r2SCAN run on YLuLa2O6 (space group Pm) (remark: doubtful: it includes the strain energy of another functional's geometry) finished: formation energy = -3.72 eV/atom
PBEsol run on ordered Ga0.2Al0.8As (space group Cm) finished: V/N = 23.0 A^3/atom
PBE+U run on VK3O3F2 (space group Fmm2) finished: largest single-site spin moment (m_max) = 0.000 μ_B
PBE run on argutite (GeO2) finished: formation energy = -1.50 eV/atom; vs measured: formation enthalpy -580.1 kJ/mol, or -2.004 eV/atom (298.15 K)
PBE run on beta-Li2SO4, uniaxial strain ∥ [010]: -2% finished: V/N = 12.1 A^3/atom; vs measured: unstrained Li2SO4 (P21/c): volume 11.70 Å³/atom (diffraction)
HSE06@PBE run on SiO2 (space group Fddd), +1% biaxial strain in the (001) plane finished: theoretical E_gap = 7.49 eV; vs measured: unstrained SiO2 (amorphous, fused silica): band gap 9.0 eV (298 K)
PET-MAD-S 1.6 (machine-learned potential) run on Na4B2O5 (space group C2/c), +2% biaxial strain in the (100) plane finished: strain energy per atom = 2.385 meV per atom, ⟨σ_∥⟩ (tension positive) = 1.614 GPa
PET-OMat-S (machine-learned potential) run on MoW6Ta (space group R-3m) (remark: without LO-TO splitting) finished: ω_max(Γ) = 227 cm^-1
PBEsol run on Au3AgO2 (space group R-3m), ε_biax = +0.75% in the (0001) plane finished: directional harmonic mean hole mass ⟨1/m_h*⟩⁻¹ = 0.299 m₀, strain energy per atom = 0.334 meV per atom, ⟨σ_∥⟩ (tension positive) = 0.424 GPa
HSE06 run on In2GaAlAs4 (space group Pm) finished: theoretical E_gap = 0.87 eV
r2SCAN run on B2 CoAl (space group Pm-3m) finished: DOS near E_F (about ±0.2 eV) = 0.362 states/eV per atom, average v_F = 3.235 10⁵ m/s, G_VRH = 132.6 GPa, VRH-averaged elastic modulus E = 326.2 GPa, elastic tensor component C11 = 330.3 GPa, elastic tensor component C12 = 137.3 GPa; vs measured: Young's modulus 294 GPa (B2)
PBE run on Sc2CdO4 (space group Fd-3m) (remark: doubtful) finished: directional harmonic mean hole mass ⟨1/m_h*⟩⁻¹ = 0.902 m₀
PBE run on AlGa2PAs2 (space group I-4m2) finished: lowest ω_opt(Γ) (< 0 if imaginary) = 80.18 cm^-1
PBEsol run on Ti2GaAl (space group Pmmm), -2% biaxial strain in the (001) plane finished: theoretical E_gap = 0.00 eV
PET-OMat-S (machine-learned potential) run on rock-salt HfN (space group Fm-3m), +1.2% biaxial strain in the (111) plane finished: strain energy per atom = 4.113 meV per atom, ⟨σ_∥⟩ (tension positive) = 4.717 GPa
PBEsol run on Hg2F (space group P-3m1) finished: mass per unit volume = 12.72 g/cc, average nearest-neighbor distance = 2.602 Å, unit cell dimension a = 2.985 Å, unit cell dimension c = 7.111 Å, average distance from the Hg site to its 3 nearest neighbors = 2.602 Å
PW91 run on Nb finished: elastic tensor component C44 = 11.93 GPa; vs measured: C44 28.5 GPa (300 K)
LDA run on Co (space group Fm-3m) finished: DOS near E_F (about ±0.2 eV) = 1.302 states/eV per atom, average v_F = 3.378 10⁵ m/s, spin polarisation near the Fermi level = -48.43 %, G_VRH = 123.5 GPa, VRH-averaged elastic modulus E = 320.2 GPa, elastic tensor component C11 = 348.9 GPa; vs measured: Young's modulus 199.7 GPa (β (fcc), 298 K), C11 225 GPa (298 K); Co (P63/mmc): shear modulus 75 GPa
PBE run on YNaAsBr (space group R3m), ε_biax = +1% in the (0001) plane finished: strain energy per atom = 1.417 meV per atom, ⟨σ_∥⟩ (tension positive) = 0.797 GPa
SevenNet-l3i5 (machine-learned potential) run on NiRu5 (space group P-3m1) finished: V/N = 13.7 A^3/atom
r2SCAN run on Cr3Si (space group Fm-3m) (remark: doubtful) finished: magnetic moment = 0.50 μB/atom
LDA run on NbVLi2O6 (space group R-3) finished: formation energy = -2.75 eV/atom
GW (G₀W₀@PBE) run on Al2S3 (space group R3) finished: theoretical E_gap = 3.36 eV; vs measured: Al2S3 (wurtzite): band gap 4.1 eV (298 K)
PBEsol run on Fe2BiTiO6 (space group R3), at 6 GPa (remark: not the ground state) finished: ΔV/V = -3.622 %